Calculated properties

r2SCAN+rVV10 gives half-Heusler LuAuPb an energy of formation of -0.71 eV/atom. r²SCAN gives Na2NiH6 (space group Fm-3m) a density of 2.11 g/cm³, an energy above competing phases of -23 meV/atom and a cohesive energy of 2.56 eV/atom. r2SCAN+rVV10 predicts that Al$_{3}$BC(0001) (space group P6$_{3}$/mmc) (remark: may be polar) has a surface energy of 1.98 J/m2. r²SCAN predicts that Li$_{3}$Zn$_{2}$SbO$_{6}$ (space group C2/m) has an energy of formation of -1.88 eV/atom. PBE predicts that the Ir Σ5(310) STGB with Ta segregation has a segregation energy of -0.630 eV per solute, an embrittling potency of -0.572 eV per solute, a segregation energy of the least bound solute of -0.630 eV and a boundary expansion of 1.02 Å. r²SCAN gives Nb$_{4}$N$_{5}$(100) (space group I4/m) a work function of 3.74 eV. r2SCAN+rVV10 predicts that half-Heusler YPdBi(110) has a surface energy of 1.31 J/m2. r2SCAN+U gives Na2MoO4 (space group Fd-3m) a density of 3.67 g/cm³ and an energy above competing phases of -100 meV/atom. In the lab, it shows a density of 3.6 g/cm³ (cubic, H1_1 type). HSE06 gives Ca3Mg2Sb2Te2 (space group C2/c) a calculated band gap of 1.72 eV. r2SCAN+rVV10 predicts that ZrCl (space group R-3m) has a volume of 22.6 Å³/atom. Experimentally, it has a volume of 22.37 Å³/atom (diffraction). PET-MAD predicts that orthorhombic Mo$_{2}$C(111) has a transition-state energy for splitting N2 by a learned potential, which relaxed the structures of -1.05 eV, an adsorption energy of whole N2 by a learned potential, which relaxed the structures of -1.64 eV and an energy of N2's fragments side by side by a learned potential, which relaxed the structures of -3.09 eV. r2SCAN+rVV10 gives RbK3(O2)2 (space group C2) a calculated band gap of 2.82 eV. r²SCAN predicts that Tl$_{2}$EuTe$_{2}$ (space group P-3m1) has a calculated least direct gap of 0.30 eV. PBEsol, of the electrons alone, at long wavelengths gives Rb$_{3}$WO$_{4}$F (space group I4/mcm) a refractive index of 1.622 and a birefringence of 0.009. r²SCAN predicts that La$_{2}$Pt$_{2}$In (space group P4/mbm) has an energy of formation of -1.17 eV/atom. HSE06 predicts that Bi$_{2}$ScO$_{4}$Cl (space group P4/mmm) has a calculated least direct gap of 2.89 eV.